Q: What does GW (G0W0 from HSE06) give for the rubidium silver calcium hydride RbAgCaH₄ (I4mm, no. 107)?
A: The theoretical band gap is 3.5 eV.

Task: estimate the LAK result for SrTa2Si2C (P4/mmm) (on the lattice of SrMo2Si2C).
Answer: theoretical band gap 0.0 eV

Q: What does PET-OMAD-S (machine-learned potential) give for ZrMoGe2Si2 (C2/m)?
A: The bulk modulus is 139 GPa.

Q: What does GGA-PBEsol give for Cs2Al2P2S (C2/m) (-1% biaxial strain in the (001) plane)?
A: The energy relative to the unstrained cell is 1.380 meV/atom and the mean in-plane stress, positive in tension is -0.829 GPa.

Q: What does SevenNet-0 (machine-learned potential) give for intermetallic SrCdIn₂Sn (I4mm, no. 107)?
A: The elastic constant C44 is 2.11 GPa, the Poisson's ratio (Hill average) is 0.455, the longitudinal speed of sound in a polycrystal is 2.435 km/s, the transverse speed of sound in a polycrystal is 0.700 km/s and the elastic Debye temperature is 76.63 K.

Task: estimate the r²SCAN result for the barium silver germanide BaAgGe (P4/nmm, no. 129).
Answer: density 6.292 g/cm³, mean distance to the nearest neighbour 2.962 Å, lattice constant a 4.697 Å, lattice constant c 7.603 Å and mean distance from the Ge site to its 4 nearest neighbours 2.751 Å

Q: What does GGA-PBEsol give for CaMg7O8 (P3m1)?
A: The volume is 12 Å³/atom.

Q: What does HSE give for the mercury cadmium selenide HgCd₂Se₃ (Cc, no. 9)?
A: The mean distance from Cd to its 4 nearest neighbours is 2.661 Å.

Q: What does HSE give for MAX-phase niobium gallium carbide?
A: The lowest optical phonon at the zone centre (negative if imaginary) is 83.98 cm⁻¹.

Task: estimate the DFT-LDA result for Sr₂YScNi₄Zn₂ (C222, no. 21) (same cell size and shape as Sr₂YScPt₄Zn₂).
Answer: density of states within about 0.2 eV of the Fermi level 0.607 states/eV per atom

Q: What does r²SCAN give for CsCl-type YCd?
A: The density of states within about 0.2 eV of the Fermi level is 0.862 states/eV per atom, the mean Fermi velocity is 4.201 10⁵ m/s, the Drude plasma energy (mean over directions) is 4.386 eV and the resistivity times mean free path, ρλ (mean over directions) is 12.84 10⁻¹⁶ Ω m².

Q: What does PET-OMat-S (machine-learned potential) give for the indium gallium aluminum antimonide In₂Ga₂Al₃Sb₇ (R3m, no. 160)?
A: The bulk modulus is 42 GPa.

Q: What does r²SCAN give for intermetallic ZrVSn (P4/nmm, no. 129) (same cell size and shape as ZrTiSn)?
A: The mean distance to the nearest neighbour is 2.850 Å and the mean distance from the V site to its 8 nearest neighbours is 2.819 Å.

Q: What does GGA-PBEsol give for Rb₂GeF₂Cl₄ (C2/m, no. 12)?
A: The mean electron effective mass is 0.75 m_e.

Q: What does HSE give for the magnesium zinc oxide MgZnO₂ (P4/nmm, no. 129) (biaxially strained by -3% in the (001) plane)?
A: The theoretical smallest direct gap is 4.878 eV.
As measured, MgZnO2 (alloy, P63mc) has a band gap of 4.5 eV (film).

Task: estimate the r²SCAN result for ScPdCuGe2 (I-4m2) (-2.4% biaxial strain in the (001) plane) (remark: without LO-TO splitting).
Answer: highest zone-center phonon frequency 304 cm-1

Task: estimate the HSE result for L12 AlCu₃ (remark: without LO-TO splitting).
Answer: highest zone-center phonon frequency 283 cm-1

Task: estimate the GGA-PBEsol result for intermetallic Ta₂CoRu₅ (I4/mmm, no. 139).
Answer: density of states within about 0.4 eV of the Fermi level 1.103 states/eV per atom, shear modulus (Hill average) 137.6 GPa, Young's modulus (Hill average) 357.7 GPa, highest zone-centre vibration of the computed cell 255.1 cm⁻¹, energy of mixing from TaCo3 and TaRu3 in the Pm-3m structure 18.53 meV/atom and Poisson's ratio (Hill average) 0.300

Task: estimate the GGA-PBEsol result for intermetallic AlZr₃ (P6̄m2, no. 187).
Answer: resistivity times mean free path, ρλ (in the basal plane) 11.28 10⁻¹⁶ Ω m² and resistivity times mean free path, ρλ (along c) 13.62 10⁻¹⁶ Ω m²

Task: estimate the r²SCAN result for the scandium gold antimonide ScAu₂Sb (I4/mmm, no. 139).
Answer: formation energy -0.5 eV/atom

Q: What does HSE give for the calcium cadmium zinc selenide CaCd₂ZnSe₄ (R3m, no. 160) (pressure: 1 GPa)?
A: The theoretical smallest direct gap is 1.808 eV.

Q: What does mTASK give for the cesium aluminum hydride Cs₂AlH₅ (P4/mmm, no. 123)?
A: The hole mass (harmonic mean over directions) is 1.812 m_e.

Task: estimate the DFT-LDA result for CaBiSe3 (C2/m).
Answer: volume 30 Å³/atom

Task: estimate the r²SCAN result for Sc2InN3 (P-3m1) (-3.6% biaxial strain in the (0001) plane).
Answer: volume 11 Å³/atom